Simulation summary

DFT (PBEsol) predicts that a 2D sheet of NbO2 has a near-Fermi-level density of states (DOS, window half-width ≈ 0.2 eV) of 0.772 states/eV per atom.

DFT (r2SCAN) gives Co2NiSi6 in P-3m1, no. 164 a near-Fermi-level density of states (DOS, window half-width ≈ 0.2 eV) of 0.206 states/eV per atom.

AM05 predicts that Ni in Fm-3m, no. 225 has a near-Fermi-level density of states (DOS, window half-width ≈ 0.2 eV) of 1.690 states/eV per atom, a mean carrier speed at the Fermi energy of 2.812 10⁵ m/s, an electron spin polarization in an energy window around EF of -79.57 %, a shear modulus (VRH average) of 108.2 GPa, an E_Hill of 280.0 GPa and an elastic constant C11 of 315.7 GPa. Experiment gives it a shear modulus of 80 GPa, a Young's modulus of 214 GPa (fcc) and a C11 of 247 GPa (fcc, 300 K).

DFT (PBEsol) gives Fe2CoNi in I-4m2, no. 119 (-1.2% strain applied along the [110] axis) a near-Fermi-level density of states (DOS, window half-width ≈ 0.2 eV) of 0.880 states/eV per atom, a mean carrier speed at the Fermi energy of 2.887 10⁵ m/s, an electron spin polarization in an energy window around EF of -43.30 %, a maximum local spin moment of 2.516 μB, a strain energy per atom of 1.462 meV/atom and a uniaxial stress σ (positive in tension) of -3.449 GPa.

DFT (r2SCAN) predicts that rock-salt TiN in Fm-3m (+2% biaxial strain in the (110) plane) has a near-Fermi-level density of states (DOS, window half-width ≈ 0.2 eV) of 0.427 states/eV per atom, a mean carrier speed at the Fermi energy of 6.989 10⁵ m/s, a strain energy per atom of 13.79 meV/atom and a mean in-plane normal stress in the tension-positive convention of 11.43 GPa.

DFT (LDA) predicts that CSi3 in P3m1, no. 156 has a near-Fermi-level density of states (DOS, window half-width ≈ 0.2 eV) of 0.243 states/eV per atom and a mean carrier speed at the Fermi energy of 5.551 10⁵ m/s.

DFT (PBE) predicts that AlCu in P4/nmm, no. 129 has a near-Fermi-level density of states (DOS, window half-width ≈ 0.2 eV) of 0.261 states/eV per atom and an energy relative to the CsCl-type phase of 9.22 meV/atom.

DFT (LDA) predicts that δ-AuSn in P63/mmc (+3% biaxial strain in the (10-10) plane) has a near-Fermi-level density of states (DOS, window half-width ≈ 0.2 eV) of 0.347 states/eV per atom and a mean carrier speed at the Fermi energy of 10.95 10⁵ m/s.

DFT (PBE) gives rock-salt HfN in Fm-3m a near-Fermi-level density of states (DOS, window half-width ≈ 0.2 eV) of 0.300 states/eV per atom, a mean carrier speed at the Fermi energy of 11.07 10⁵ m/s, a shear modulus (VRH average) of 153.0 GPa, an E_Hill of 386.7 GPa, an elastic constant C11 of 598.9 GPa and an elastic constant C12 of 109.9 GPa. As measured, HfN (Fm-3m) has a shear modulus of 202 GPa (cubic), a Young's modulus of 420 GPa (ceramic, 298 K, 5% porosity), a C11 of 679 GPa (295 K, neutron scattering) and a C12 of 119 GPa (rock salt).

DFT (PBE) gives MoWO5 in I4mm, no. 107 a near-Fermi-level density of states (DOS, window half-width ≈ 0.2 eV) of 0.403 states/eV per atom.

DFT (PBEsol) predicts that HfTiVN3 in P3m1, no. 156 has a near-Fermi-level density of states (DOS, window half-width ≈ 0.2 eV) of 0.491 states/eV per atom.

WC predicts that YAu2Cd in Fm-3m, no. 225 (at the lattice parameters of YAu2In) has a near-Fermi-level density of states (DOS, window half-width ≈ 0.2 eV) of 0.536 states/eV per atom and a mean carrier speed at the Fermi energy of 7.270 10⁵ m/s.

DFT (PBE) predicts that Mn2PAs in Pmc2_1, no. 26 ((001)-plane biaxial strain: -1.5%) has a near-Fermi-level density of states (DOS, window half-width ≈ 0.2 eV) of 0.566 states/eV per atom, an electron spin polarization in an energy window around EF of -50.95 %, a maximum local spin moment of 1.666 μB, a strain energy per atom of 5.527 meV/atom and a mean in-plane normal stress in the tension-positive convention of -4.327 GPa.

WC gives MnFeNi6 in P4/mmm, no. 123 a near-Fermi-level density of states (DOS, window half-width ≈ 0.2 eV) of 0.732 states/eV per atom, an electron spin polarization in an energy window around EF of -38.64 % and a maximum local spin moment of 3.266 μB.

PBE+SOC predicts that Mn in Fm-3m, no. 225 (remark: doubtful) has a near-Fermi-level density of states (DOS, window half-width ≈ 0.2 eV) of 1.485 states/eV per atom and a mean carrier speed at the Fermi energy of 3.913 10⁵ m/s.

DFT (r2SCAN) gives BeSiP2 in P-6m2, no. 187 a near-Fermi-level density of states (DOS, window half-width ≈ 0.2 eV) of 0.416 states/eV per atom and a mean carrier speed at the Fermi energy of 6.745 10⁵ m/s.

DFT (PBEsol) predicts that FePt2Ni in P3m1, no. 156 has a near-Fermi-level density of states (DOS, window half-width ≈ 0.2 eV) of 0.956 states/eV per atom, a mean carrier speed at the Fermi energy of 3.597 10⁵ m/s, an electron spin polarization in an energy window around EF of -38.83 % and a maximum local spin moment of 2.773 μB.

LDA+U gives double perovskite Sr2CrMoO6 in Fm-3m, no. 225 (remark: doubtful) a near-Fermi-level density of states (DOS, window half-width ≈ 0.2 eV) of 0.236 states/eV per atom, an electron spin polarization in an energy window around EF of -100 % and a maximum local spin moment of 2.737 μB.

rSCAN predicts that WV3Si2Ge2 in Pm, no. 6 (+1.5% shear deformation between [010] and [100]) has a near-Fermi-level density of states (DOS, window half-width ≈ 0.2 eV) of 0.584 states/eV per atom.

DFT (PBEsol) predicts that InGa4P2Bi3 in R3m, no. 160 has a near-Fermi-level density of states (DOS, window half-width ≈ 0.2 eV) of 0.118 states/eV per atom.

optB86b-vdW gives Sn2SbNbO6 in Pmm2, no. 25 (at the lattice parameters of Pb2SbNbO6) a near-Fermi-level density of states (DOS, window half-width ≈ 0.2 eV) of 0.228 states/eV per atom.

revPBE gives Hf2NbSe6 in Immm, no. 71 a near-Fermi-level density of states (DOS, window half-width ≈ 0.2 eV) of 0.807 states/eV per atom.

DFT (PBE) predicts that orthorhombic NiGe in Pnma, no. 62 ((001)-plane biaxial strain: +2%) has a near-Fermi-level density of states (DOS, window half-width ≈ 0.2 eV) of 0.280 states/eV per atom.

DFT (PBE) predicts that Zr6NiZn in Pm-3 has a near-Fermi-level density of states (DOS, window half-width ≈ 0.2 eV) of 1.286 states/eV per atom.

DFT (LDA) gives HfMoSe3Te in P3m1, no. 156 ((0001)-plane biaxial strain: +2%) a near-Fermi-level density of states (DOS, window half-width ≈ 0.2 eV) of 0.345 states/eV per atom.

DFT (PBEsol) predicts that Mn2Pd3Ag3 in I4mm, no. 107 has a near-Fermi-level density of states (DOS, window half-width ≈ 0.2 eV) of 0.343 states/eV per atom, an electron spin polarization in an energy window around EF of -7.95 % and a maximum local spin moment of 3.978 μB.

RPBE gives IrPdCo2Ge4 in Pm, no. 6 (remark: doubtful) a near-Fermi-level density of states (DOS, window half-width ≈ 0.2 eV) of 0.453 states/eV per atom.

r2SCAN+rVV10 gives Pb2SiC in Cm, no. 8 (remark: doubtful) a near-Fermi-level density of states (DOS, window half-width ≈ 0.2 eV) of 0.297 states/eV per atom.

SCAN gives GeSi3C4 in R3m, no. 160 a near-Fermi-level density of states (DOS, window half-width ≈ 0.2 eV) of 0.083 states/eV per atom.

PBE+D3(BJ) gives TiPS3 in R-3, no. 148 ((0001)-plane biaxial strain: +2%) a near-Fermi-level density of states (DOS, window half-width ≈ 0.2 eV) of 0.467 states/eV per atom, an electron spin polarization in an energy window around EF of 4.12 %, a maximum local spin moment of 0.486 μB, a strain energy per atom of 6.242 meV/atom and a mean in-plane normal stress in the tension-positive convention of 2.820 GPa.

DFT (PBEsol) gives IrMoO5 in Amm2, no. 38 ((001)-plane biaxial strain: -2.4%) a near-Fermi-level density of states (DOS, window half-width ≈ 0.2 eV) of 0.262 states/eV per atom, a strain energy per atom of 29.88 meV/atom and a mean in-plane normal stress in the tension-positive convention of -15.73 GPa.

rSCAN predicts that GeSiCSn in Pmm2, no. 25 has a near-Fermi-level density of states (DOS, window half-width ≈ 0.2 eV) of 0.242 states/eV per atom and a mean carrier speed at the Fermi energy of 8.905 10⁵ m/s.